First-principles data

* hexagonal Nb2SiC [P63/mmc]: DFT (PBEsol) V/N 14 Å^3/atom
* rhombohedral Pt6Al5In3Si [R3]: DFT (PBEsol) V/N 17 Å^3/atom
* orthorhombic SrCa3FePtO8 [Amm2]: CHGNet 0.3.0 (machine-learned potential) V/N 13 Å^3/atom
* La2Cu2Ga [P4/mbm]: r2SCAN meta-GGA V/N 23 Å^3/atom
* orthorhombic Sr2Au [Pnnm]: SevenNet-l3i5 (machine-learned potential) V/N 44 Å^3/atom
* orthorhombic Sc8Bi3SbS4 [Fmm2]: HSE06 hybrid DFT V/N 22 Å^3/atom
* CsVCl6 [C2/m]: HSE06 hybrid DFT V/N 34 Å^3/atom
* tetragonal Ni5Ga2Sb [I4/mmm]: SevenNet-0 (machine-learned potential) V/N 13 Å^3/atom
* orthorhombic Ca5Ga2N4 [Cmce]: r2SCAN meta-GGA V/N 17 Å^3/atom
* Ba2SrCaTi4O12 [I4mm]: rigid-ion Morse (force field) (remark: doubtful) V/N 12 Å^3/atom
* monoclinic TiCu5Au4 [C2/m]: EAM (force field) V/N 14 Å^3/atom
* FeCo2Pt3 [Cm]: DFT (PBEsol) V/N 13 Å^3/atom
* monoclinic CuBSSe [Cc]: DFT (PBEsol) V/N 15 Å^3/atom
* rhombohedral Al5P2AsSb2 [R3m]: MACE-MPA-0 (machine-learned potential) V/N 24 Å^3/atom
* 1T-HfS2 [P-3m1]: rev-vdW-DF2 V/N 22 Å^3/atom
* monoclinic In4GaAs4Sb [Cm]: r²SCAN+D3(BJ)-ATM V/N 28 Å^3/atom
* tetragonal V6Cr3MoAl2 [I4mm]: DFT (PBEsol) V/N 13 Å^3/atom
* monoclinic Ag2CuIn4 [C2/m]: DFT (PBEsol) V/N 21 Å^3/atom
* stannite-type CuZn2InS4: DFT (PBEsol) V/N 20 Å^3/atom
* orthorhombic BaGa2Al4 [Cmmm]: r2SCAN meta-GGA V/N 21 Å^3/atom
* rhombohedral ordered Rb2Se0.5Te0.5 [R-3m]: HSE06 hybrid DFT V/N 48 Å^3/atom
* CrB-type SrGe [Cmcm]: DFT (PBEsol) V/N 28 Å^3/atom; vs measured: volume 28.46 Å³/atom (diffraction)
* pyrochlore lutetium titanate: DFT (PBEsol) V/N 11 Å^3/atom
* ScWN3 [P21/m]: r2SCAN meta-GGA V/N 14 Å^3/atom